{"formula": "PdFe3", "sg": "Cmmm", "xc": "LAK", "calculated band gap [eV]": 0.00}
{"formula": "SnSiO₄", "sg": "Cmmm", "case": "(001)-plane biaxial strain: -3%", "xc": "GW (G₀W₀@PBE)", "calculated band gap [eV]": 4.74}
{"formula": "In₃Al₂P₃As₂", "sg": "Imm2", "case": "at the lattice parameters of Ga₃Al₂P₃As₂", "xc": "HSE06", "calculated band gap [eV]": 1.88}
{"formula": "BaSrZr₂O₆", "sg": "Amm2", "case": "(001)-plane biaxial strain: +1%", "xc": "HSE06@PBE", "calculated band gap [eV]": 5.05}
{"formula": "GeSi2N4", "sg": "Pm", "case": "-0.8% uniaxial strain along [100]", "xc": "GFN1-xTB (tight binding)", "calculated band gap [eV]": 3.73}
{"formula": "Cd₂ZnF₆", "sg": "Immm", "case": "external pressure of 3 GPa", "xc": "HSE06@PBE", "calculated band gap [eV]": 5.16}
{"formula": "Bi₂S₃", "case": "2D slab, at the lattice parameters of Bi₂Se₃", "xc": "r2SCAN", "calculated band gap [eV]": 1.08}
{"formula": "In₂AuCl₃", "sg": "P-3m1", "case": "external pressure of 1.5 GPa", "xc": "HSEsol", "calculated band gap [eV]": 1.56}
{"formula": "Ba₂TiTaO₆", "sg": "P4/mmm", "case": "+2.4% [001] uniaxial strain", "xc": "r2SCAN", "calculated band gap [eV]": 0.00}
{"formula": "Ga3AlO6", "sg": "R3", "case": "-0.8% biaxial strain in the (0001) plane", "xc": "PBEsol", "calculated band gap [eV]": 3.44, "expt.": "Al0.5Ga1.5O3 (alloy, monoclinic beta, C2/m): band gap 5.15 eV (film, XPS energy loss onset)"}
{"formula": "Ba₄Ti₃O₁₀", "sg": "Cmce", "xc": "PBE", "calculated band gap [eV]": 1.89}
{"formula": "CuAu-ordered Ga2PAs", "sg": "P-4m2", "xc": "GW (G₀W₀@PBE)", "calculated band gap [eV]": 1.65, "expt.": "GaP0.5As0.5 (alloy, F-43m): band gap 2.05 eV"}
{"formula": "RuNiSi2", "sg": "P21", "case": "-0.8% uniaxial strain along [001]", "xc": "PBE", "calculated band gap [eV]": 0.00}
{"formula": "VO2", "sg": "P42/mnm", "case": "on the lattice of TaO2", "xc": "PBE", "calculated band gap [eV]": 0.00, "expt.": "unstrained VO2 (P21/c): band gap 0.7 eV (300 K)"}
{"formula": "LiBiO3", "sg": "R3c", "xc": "PBE", "calculated band gap [eV]": 0.80, "expt.": "LiBiO3 (Pccn): band gap 1.63 eV"}
{"formula": "Ti3Si3N8", "sg": "P-6", "xc": "HSE06", "calculated band gap [eV]": 3.03}
{"formula": "CsAu₃O₂", "sg": "P-3m1", "xc": "GW (G₀W₀@PBE)", "calculated band gap [eV]": 3.36}
{"formula": "In₂O₃", "sg": "R3m", "xc": "HSE06", "calculated band gap [eV]": 2.03, "expt.": "In2O3 (cubic, Ia-3): band gap 2.6 eV (indirect, forbidden)"}
{"formula": "Sn₃S₄Se₂", "case": "2D slab, +1.5% in-plane biaxial strain", "xc": "HSE06@PBE", "calculated band gap [eV]": 1.83}
{"formula": "InAlN₂", "sg": "R3m", "case": "external pressure of 1 GPa", "xc": "PBEsol", "calculated band gap [eV]": 0.85, "expt.": "Al0.5In0.5N (alloy, wurtzite, P63mc): optical gap 2.56 eV (film, sputtered on sapphire, degenerate n-type 10^20-10^21 cm-3, Burstein-Moss shifted)"}
{"formula": "cotunnite (PbCl₂)", "sg": "Pnma", "case": "+1.6% [100] uniaxial strain", "xc": "HSE06@PBE", "calculated band gap [eV]": 4.78, "expt.": "unstrained PbCl2 (orthorhombic, Pnma): band gap 4.86 eV (5 K, from n=1 and n=2 excitons, assumed hydrogenic, exciton series)"}
{"formula": "Sr₃AsBi", "sg": "Pm-3m", "case": "external pressure of 3 GPa", "xc": "HSE06", "calculated band gap [eV]": 0.38}
{"formula": "TiSn3O8", "sg": "I-42m", "xc": "HSE06", "calculated band gap [eV]": 3.41}
{"formula": "wurtzite CdS", "sg": "P6₃mc", "xc": "PBEsol0", "calculated band gap [eV]": 2.43, "expt.": "band gap 2.45 eV (wurtzite)"}
{"formula": "InGa3Al2N6", "sg": "P3m1", "xc": "PBEsol", "calculated band gap [eV]": 0.86}
{"formula": "WAl", "sg": "P4/mmm", "xc": "PBE", "calculated band gap [eV]": 0.00}
{"formula": "3R delafossite YCuO₂", "case": "-0.5% [0001] uniaxial strain", "xc": "PBEsol", "calculated band gap [eV]": 2.59, "expt.": "unstrained YCuO2 (phase not stated): optical gap 3.5 eV"}
{"formula": "marcasite-type RuAs2", "sg": "Pnnm", "case": "-1.5% uniaxial strain along [010]", "xc": "PBE", "calculated band gap [eV]": 0.40, "expt.": "unstrained RuAs2 (Pnnm): band gap 0.69 eV (powder, temperature-dependent resistivity)"}
{"formula": "PdCuNiSn", "sg": "F-43m", "case": "external pressure of 5 GPa", "xc": "MS2", "calculated band gap [eV]": 0.00}
{"formula": "Sr2MgWO6", "sg": "I4/m", "xc": "HSE06@PBE", "calculated band gap [eV]": 4.85, "expt.": "band gap 3.6 eV (powder, diffuse reflectance)"}
{"formula": "W₂TiVO₈", "sg": "Pmmm", "case": "(001)-plane biaxial strain: +1.5%", "xc": "PBE", "remark": "doubtful", "calculated band gap [eV]": 0.00}
{"formula": "Ga₈TeSe₇", "sg": "P3m1", "case": "+1.5% [11-20] uniaxial strain", "xc": "HSE06@PBE", "calculated band gap [eV]": 1.09}